formula, symmetry, system, functional, remark, result, experiment
AgInTe₂, #160, -2.4% (112̄0) biaxial strain, PBEsol, -, density of states N(E) averaged over approximately E_F ± 0.2 eV 0.453 states/eV per atom; Fermi-surface average of v_F 6.300 10⁵ m/s; strain energy per atom 4.995 meV/atom; mean in-plane stress (negative in compression) -1.416 GPa, -
PrOCl, #129, +1.5% (001) biaxial strain, LDA, -, density of states N(E) averaged over approximately E_F ± 0.2 eV 3.446 states/eV per atom; spin polarization around the Fermi energy 100 %; maximum local spin moment 1.904 μB; strain energy per atom 3.758 meV/atom; mean in-plane stress (negative in compression) 1.967 GPa, -
MoP, P63/mmc, started as NiAs type, PBEsol, -, density of states N(E) averaged over approximately E_F ± 0.2 eV 0.431 states/eV per atom; Fermi-surface average of v_F 5.883 10⁵ m/s; energy relative to the WC-type phase 53.66 meV/atom, -
RuCoNiSi₆, #156, under +4.5% shear between [0001] and [11̄00], revPBE, -, density of states N(E) averaged over approximately E_F ± 0.2 eV 0.366 states/eV per atom, -
Ni₂PAsSe₆, #8, -, TPSS, -, density of states N(E) averaged over approximately E_F ± 0.2 eV 0.714 states/eV per atom, -
MnCo₃, #194, -, LDA, doubtful, density of states N(E) averaged over approximately E_F ± 0.2 eV 1.504 states/eV per atom; spin polarization around the Fermi energy -13.66 %; maximum local spin moment 1.304 μB, "Co0.75Mn0.25 (alloy, Fm-3m): ordered moment 0.6 μB (for Co, average moment)"
Ti4MoC5, R-3m, -, PBE, -, density of states N(E) averaged over approximately E_F ± 0.2 eV 0.257 states/eV per atom, -
WMoRu2Co4, Amm2, +3% biaxial strain in the (001) plane, BLYP, -, density of states N(E) averaged over approximately E_F ± 0.2 eV 0.991 states/eV per atom; strain energy per atom 32.85 meV/atom; mean in-plane stress (negative in compression) 12.95 GPa, -
L12 TaCo3, Pm-3m, -, PW91, -, density of states N(E) averaged over approximately E_F ± 0.2 eV 0.905 states/eV per atom; Fermi-surface average of v_F 2.661 10⁵ m/s, -
YNi₂B₂C, #139, -1.5% (110) biaxial strain, PBEsol, -, density of states N(E) averaged over approximately E_F ± 0.2 eV 0.431 states/eV per atom; strain energy per atom 5.937 meV/atom; mean in-plane stress (negative in compression) -6.197 GPa, -
Heusler MnCo₂Sb, #225, -, r2SCAN, doubtful, density of states N(E) averaged over approximately E_F ± 0.2 eV 0.191 states/eV per atom; spin polarization around the Fermi energy 99.95 %, -
WNiAl₂, #225, keeping the NbNiAl₂ lattice, PBE, -, density of states N(E) averaged over approximately E_F ± 0.2 eV 0.878 states/eV per atom; Fermi-surface average of v_F 3.468 10⁵ m/s; maximum local spin moment 0.028 μB, -
fcc Co, -, -, r2SCAN, -, density of states N(E) averaged over approximately E_F ± 0.2 eV 0.646 states/eV per atom; Fermi-surface average of v_F 5.391 10⁵ m/s; spin polarization around the Fermi energy -60.79 %; maximum local spin moment 1.879 μB, "Co (cubic close-packed (fcc), nanocrystalline, Fm-3m): ordered moment 1.8 μB (film, 21.6 nm, for Co, 300 K, SQUID magnetometry)"
PtNi₃GeSi₃, #6, -, r2SCAN, -, density of states N(E) averaged over approximately E_F ± 0.2 eV 0.307 states/eV per atom, -
Fe₂Co₃Pd₃, #115, keeping the Fe₂Co₃Ni₃ lattice, PBE, -, density of states N(E) averaged over approximately E_F ± 0.2 eV 0.664 states/eV per atom; spin polarization around the Fermi energy -48.46 %; maximum local spin moment 2.895 μB, -
Ag₂NiGeO₄, #25, -, PBEsol, -, density of states N(E) averaged over approximately E_F ± 0.2 eV 0.299 states/eV per atom; spin polarization around the Fermi energy 22.61 %; maximum local spin moment 0.495 μB, -
PdNi₃Ge₄, #6, uniaxial strain ε = -2.4% along [100], SCAN, -, density of states N(E) averaged over approximately E_F ± 0.2 eV 0.318 states/eV per atom, -
MnFePdNi, #25, -, LDA, -, density of states N(E) averaged over approximately E_F ± 0.2 eV 1.319 states/eV per atom; Fermi-surface average of v_F 2.025 10⁵ m/s; spin polarization around the Fermi energy 35.45 %; maximum local spin moment 2.383 μB, -
MgReSbBi, #139, under an applied pressure of 1 GPa, PBEsol, -, density of states N(E) averaged over approximately E_F ± 0.2 eV 0.787 states/eV per atom, -
InH2Cl, P6/mmm, -, PBE, -, density of states N(E) averaged over approximately E_F ± 0.2 eV 0.153 states/eV per atom; Fermi-surface average of v_F 9.362 10⁵ m/s, -
Mn₂FeO₆, -, ultrathin sheet, r2SCAN, not the ground state, density of states N(E) averaged over approximately E_F ± 0.2 eV 0.589 states/eV per atom; spin polarization around the Fermi energy 92.73 %; maximum local spin moment 3.509 μB, -
TiSnSe4, P-3m1, -, PBEsol, doubtful, density of states N(E) averaged over approximately E_F ± 0.2 eV 0.205 states/eV per atom, -
In4NAs3, Pmm2, +2% biaxial strain in the (010) plane, LDA, "doubtful: the average over energy may be far from the value at the Fermi level itself, and can even change the other way", density of states N(E) averaged over approximately E_F ± 0.2 eV 0.057 states/eV per atom, -
Ag₃Cu₃In₂, #25, uniaxial strain ε = +2% along [100], TPSS, -, density of states N(E) averaged over approximately E_F ± 0.2 eV 0.285 states/eV per atom, -